With rev-vdW-DF2, we obtain for the band of the As-H stretch of AsH2 bonded to Ge (the lower in wavenumber of 2 such; one mode per cell) at the reacting site after the step AsH3(g) → AsH2* + H* (at neighbouring atoms of two dimers in one row (bare Ge and bare Ge)) on clean Si(001)-(2×1) surface (2.4 nm² cell) (remark: the product may have lower forms) a mean internuclear distance r of the bonds taking part in the stretch of 1.543 angstrom.
Calculations on the dissociation step *Mo(CO)2(NO) → *Mo(CO)2 + *NO on the (111) facet of Mo with rev-vdW-DF2 (remark: this method missed its lab check) yield an energy barrier for the surface reaction from the adsorbed initial state of 0.34 eV.
With r2SCAN, we obtain for an O atom (bonded to 1 In and 2 Ga; 3.02 Å from the defect) (the higher in coupling of 2 such) at interstitial H (charge +1; as a hydroxyl; nearest metals Ga at 2.5 Å, Ga at 2.6 Å, In at 2.6 Å, Ga at 2.9 Å and Zn at 3.1 Å) in amorphous InGaZnO4 (remark: such values missed their lab check; a learned potential made the glass) a C_Q (e²qQ/h) of ¹⁷O of 4.66 MHz and a quadrupole asymmetry parameter η of 0.50.
With optB88-vdW//r²SCAN+rVV10, we obtain for GeH4 adsorbed on a-SiO2 (4.1 OH/nm²) (1.45 nm² cell) (remark: not checked against measurements; one patch of a glass that a learned potential made; the reference surface relaxed to a lower form; the slab has a lower form) a molecular ΔE_ads (negative for binding) of -0.42 eV.
Calculations on Si2Cl6 adsorption complex on hydroxylated wz-ZnO(10-10) (3.0 terminal OH/nm², 3.0 bridging OH/nm², 3.0 H2O/nm²) (coverage 0.75 per nm², intact) with r²SCAN+rVV10 (remark: at best metastable, as a reacted form is lower in r2SCAN+rVV10; a bond of the surface opens) yield a sum of the net atomic Bader charges over the adsorbate of -0.02 e and a vacuum level shift upon adsorption of 1.17 eV.
With PBEsol, we obtain for the asymmetric 61.9° grain boundary (1 -5 5)/(-7 -1 1) (Σ17) in fcc Rh (remark: not checked against measurements) a GBE of 1.17 J/m^2.
With r²SCAN+rVV10, we obtain for atomic H adsorbed on aminated monoclinic HfO2(001), with 3.8 bridging NH2 and 3.8 bridging OH per nm² (coverage 0.95 per nm²) (remark: not checked against measurements; a self-trapped state could be lower; the gap nearly closes, so it's sensitive to the cell and method; the surface is metastable, as it has a lower form; a bond of the surface opens) an adsorption energy E_ads (negative = exothermic) of -0.49 eV and an adsorption energy referenced to half a gas-phase H2 molecule of 1.85 eV.
With transition-state theory on optB88-vdW//r²SCAN+rVV10, we obtain for MoOF4 adsorbed on bare Cu(111) (0.88 nm² cell) (remark: not checked against measurements) an Arrhenius parameter Ea of molecular desorption at 250 °C of 0.65 eV, a log10 of the first-order rate constant for molecular desorption in s⁻¹ at 150 °C of 8.5, a log10 of the first-order rate constant for molecular desorption in s⁻¹ at 250 °C of 10.0, a log10 of the first-order rate constant for molecular desorption in s⁻¹ at 350 °C of 11.0 and a log10 of the first-order rate constant for molecular desorption in s⁻¹ at 450 °C of 11.7.
Calculations on gaseous Si(CH3)3(OSi(NH2)3) with ωB97X-D3(BJ) yield an electric dipole moment of 0.87 D.
Calculations on H2 adsorbed on a full inhibitor layer of ethanethiol (bound by EtSH → C2H5S* + ½ H2; 6.3 per nm²) on clean (0001) surface of ruthenium (1.57 nm² cell) with r²SCAN+rVV10 yield a Δμ per cell on adsorption (positive for positive end outward) of 0.00 e Å, a work-function shift on adsorption of -0.01 eV, a zero-point energy correction to the adsorption energy of 0.03 eV and a harmonic-limit adsorption entropy at 250 °C, 1 bar of -44 J/(mol K).
Calculations on an ordered monolayer of the thiol C12H26S (R-SH → RS* + ½ H2, R = dodecyl) on bare TiN(100) surface (3.74 molecules per nm², 1 per cell) with rev-vdW-DF2 (remark: this kind of calculation missed its lab check; such changes were mostly too negative) yield an overlayer-induced change in work function ΔW of 0.88 eV.
Calculations on GaN (wurtzite), La content 8.33% of cation sites ((0001) film at +3% biaxial strain, one quasi-random Ga44La4N48 cell) with r²SCAN+rVV10 (remark: not checked against measurements) yield a k_t² of 4.7 %.
Calculations on a suspended (111)-oriented film, 0.31 nm in thickness, of CoSi2 (cobalt disilicide) [Fm-3m] (3 atomic layers, both faces Si-terminated and cut 0.77 Å above the next Co layer, 300 K, current along [1-21]) with RPBE on rescaled r²SCAN geometries (remark: not checked against measurements) yield a ballistic-limit G/W of 4.35 G₀/nm, a Sharvin conductance per unit cross section GSh/A of 1.08 ×10¹⁵ S/m², a ballistic conductance per unit area normalised by its bulk value of 1.36 and a conductivity relative to bulk at the same constant relaxation time of 1.48.
With RPBE, we obtain for L21 Au2ZrIn a lattice parameter a of 6.876 angstrom. Measurements on it find a = 6.73 Å (diffraction).
Calculations on Mg at the Ti position in anatase (titanium dioxide) (charge 0, atom: Ti with 6 O at 1.78 to 2.03 Å, 3.2 Å from the defect) with r²SCAN ΔSCF (remark: such values missed their lab check, which had only other elements; metastable, as the same atoms form a lower defect) yield a Ti 2p core-level binding energy shift from the defect-free crystal of -0.27 eV, a Ti 2p initial-state CLS vs. defect-free bulk of -0.46 eV and a final-state relaxation contribution to the Ti 2p BE shift from the perfect-lattice value of 0.19 eV.
With r²SCAN+rVV10, we obtain for t-phase (P42/nmc) ZrO2 with Y and Ce dopants on 6.25% and 3.12% of the cation sites and compensating vacancies on 1.56% of the O sublattice (stress-free, one quasi-random Zr29Y2CeO63 cell) an average Born effective charge of Y of 4.01 e, an average Born effective charge of Zr of 5.43 e, an average Born effective charge of Ce of 5.35 e and an average Born effective charge of O of -2.71 e.